formula & symmetry & method & formation energy [eV per atom] & experiment \\
\hline
orthorhombic In$_{4}$Sb$_{3}$P & Pmm2 & r2SCAN+rVV10 & -0.21 & - \\
NdThOs3Si3 & P4/nmm & r2SCAN meta-GGA & -0.77 & - \\
cubic Mn$_{4}$Ni$_{3}$CuSb$_{4}$ & P$\bar{4}$3m & r2SCAN meta-GGA & -0.33 & - \\
MgFe2TeCl4 & C2 & r2SCAN+U+rVV10 & -1.21 & - \\
orthorhombic europium oxyhydroxide & Pmn2$_{1}$ & r2SCAN meta-GGA & -2.38 & - \\
orthorhombic boric oxide & Fmm2 & HSE06 hybrid DFT & -2.45 & B2O3 (hexagonal, P3121): formation enthalpy = -1272.8 kJ/mol (298 K) \\
orthorhombic (PH$_{4}$)(PO$_{2}$F$_{2}$) & Cmme & r2SCAN+rVV10 & -1.34 & - \\
trigonal KLaFe$_{4}$O$_{8}$ & P$\bar{3}$1m & r2SCAN+U & -2.11 & - \\
trigonal Ra$_{2}$SiO$_{4}$ & P$\bar{3}$m1 & r2SCAN meta-GGA & -3.07 & - \\
cubic rubidium hexaiodostannate & - & HSEsol & -0.96 & - \\
NiAs-type PtSb & P63/mmc & DFT (PBE) & -0.40 & formation enthalpy = -105 kJ/mol (298.15 K, direct synthesis calorimetry) \\
tetragonal Tl$_{3}$SI & P4/nmm & rev-vdW-DF2 & -0.33 & - \\
cubic Zr$_{3}$Sn & Pm$\bar{3}$m & r2SCAN meta-GGA & -0.39 & - \\
monoclinic Ni$_{4}$UO$_{8}$ & C2/m & r2SCAN+U & -1.52 & - \\
rhombohedral RbTiSe$_{2}$ & R$\bar{3}$m & r2SCAN meta-GGA & -1.38 & - \\
hexagonal Mg$_{2}$MnCo$_{3}$ & P6$_{3}$/mmc & DFT (PBE) & 0.00 & - \\
TlAcTe2 & R-3m & optB88-vdW & -1.18 & - \\
tetragonal Y$_{2}$MgSi$_{2}$ & P4/mbm & DFT (PBE) & -0.74 & - \\
hexagonal gallium iodate & P6$_{3}$ & r2SCAN+rVV10 & -0.69 & - \\
rhombohedral CsCd$_{4}$As$_{3}$ & R$\bar{3}$m & r2SCAN+rVV10 & -0.34 & - \\
NaCoMn2O6 & Cm & r2SCAN+U & -1.77 & - \\
antiperovskite La$_{3}$SnC & - & r2SCAN meta-GGA & -0.62 & - \\
rhombohedral LiLa$_{2}$NiO$_{6}$ & R$\bar{3}$ & DFT (PBEsol) & -2.33 & - \\
tetragonal K$_{3}$NaS$_{2}$ & P$\bar{4}$m2 & r2SCAN meta-GGA & -1.23 & - \\
orthorhombic Sc$_{2}$NiB$_{2}$ & Immm & r2SCAN meta-GGA & -0.49 & - \\
V2O3 & Ibca & r2SCAN+U & -2.52 & V2O3 (hexagonal, R-3c): formation enthalpy = -1218.8 kJ/mol (298 K) \\
hexagonal KLi$_{2}$Bi & P6$_{3}$/mmc & r2SCAN+rVV10 & -0.57 & - \\
triclinic Rb$_{3}$CuCl$_{5}$ & P$\bar{1}$ & r2SCAN+rVV10 & -1.75 & - \\
Li3AuS2 & Ibam & HSEsol & -1.14 & - \\
orthorhombic Ti$_{2}$N$_{2}$BrCl & Pmm2 & r2SCAN+D3 & -1.73 & - \\
monoclinic LiSr$_{2}$Fe$_{2}$N$_{3}$ & C2/c & DFT (PBE) & -0.57 & - \\
TiRh6B3 & P63mc & r2SCAN meta-GGA & -0.51 & - \\